Within SCAN, α-bismuth triborate is found to have a unit-cell parameter a of 7.140 Å, a cell parameter along the b axis of 4.966 Å, a lattice parameter c of 6.517 Å and an interaxial angle β of 105.04 deg. Experiment gives BiB3O6 (C2) a = 7.116, b = 4.993, c = 6.508 Å (monoclinic, crystal structure from earlier work, on the paper's own axes).